Al3GaTi2 (R-3m, rhombohedral), on the lattice of Hf2GaAl3
functional: DFT-HSE06
calculated band gap: 0.0 eV

Ge4NbRu5 (P4/mmm, tetragonal), on the lattice of NbRu5Si4
functional: r2SCAN+SOC
calculated band gap: 0.0 eV

AgCu3Te4Ti (I222, orthorhombic), -1.6% biaxial strain in the (001) plane
functional: DFT-HSE06
calculated band gap: 1.4 eV

TaNbN (Cm)
functional: DFT-r2SCAN
calculated band gap: 0.0 eV

C10H8BrN3O2 (P2_1/m, monoclinic), +2% biaxial strain in the (001) plane, other dimensions held
functional: WC
calculated band gap: 2.4 eV

Co4Cu5Ni (P2/m, monoclinic), +1.6% uniaxial strain along [100], other dimensions held
functional: DFT-r2SCAN
calculated band gap: 0.0 eV

Co3Fe5NiPt (P4mm, tetragonal)
functional: DFT-r2SCAN
calculated band gap: 0.0 eV

Au2Nb3V (Pm, monoclinic)
functional: DFT (LDA)
calculated band gap: 0.0 eV

Br2IPbTl (Cmc2_1, orthorhombic), on the lattice of CsPbIBr2
functional: DFT-r2SCAN
calculated band gap: 3.0 eV

Ru7V (Fm-3m, cubic), on the lattice of VNi7
functional: DFT-HSE06
calculated band gap: 0.0 eV

delafossite CuO2Sc (R-3m, rhombohedral), +3% biaxial strain in the (0001) plane
functional: DFT-HSE06
calculated band gap: 3.6 eV
measured: unstrained CuO2Sc (3-layer polytype, R-3m): optical gap 3.88 eV (powder, UV-vis absorption spectra)

Zr8Ru3Pd (P4/mmm)
functional: DFT-HSE06
calculated band gap: 0.0 eV

Ag3Ba3Cd2Ge6In (F222, orthorhombic)
functional: PBEsol+D3(BJ)
calculated band gap: 0.0 eV

FeB-type hafnium monosilicide
functional: DFT-HSE06
calculated band gap: 0.0 eV

alpha-diarsenic tritelluride, +3% shear strain between [001] and [010]
functional: SCAN+rVV10
calculated band gap: 0.4 eV
measured: unstrained As2Te3 (C2/m): band gap 1.0 eV (298 K)

Si2C3 (C2/m)
functional: DFT-r2SCAN
calculated band gap: 1.3 eV

rhombohedral lanthanum orthochromite, +1.5% biaxial strain in the (10-10) plane
functional: mBJ
calculated band gap: 3.0 eV
measured: unstrained LaCrO3 (Pnma): band gap 3.21 eV (powder)

MoS7TeW3 (P3m1, trigonal)
functional: HSE06+D3(BJ)
calculated band gap: 0.8 eV

FeGeHfRu (F-43m, cubic)
functional: DFT-PBEsol
calculated band gap: 0.0 eV

perovskite-type cadmium metagermanate
functional: DSH
calculated band gap: 3.6 eV

USbSe (P4/nmm)
functional: DFT-HSE06
calculated band gap: 0.0 eV

Br4I2K2Ti (C2/m, monoclinic), at 1.5 GPa
functional: WC
calculated band gap: 1.2 eV

CuIn3La3Pt2 (P-62m, hexagonal), +4.5% shear strain between [0001] and [1-100]
functional: optB86b-vdW
calculated band gap: 0.0 eV

NbI5 (P-1), at 4 GPa
functional: HSE12
calculated band gap: 1.1 eV
measured: NbI5 (phase not stated) at ambient pressure: band gap 1.0 eV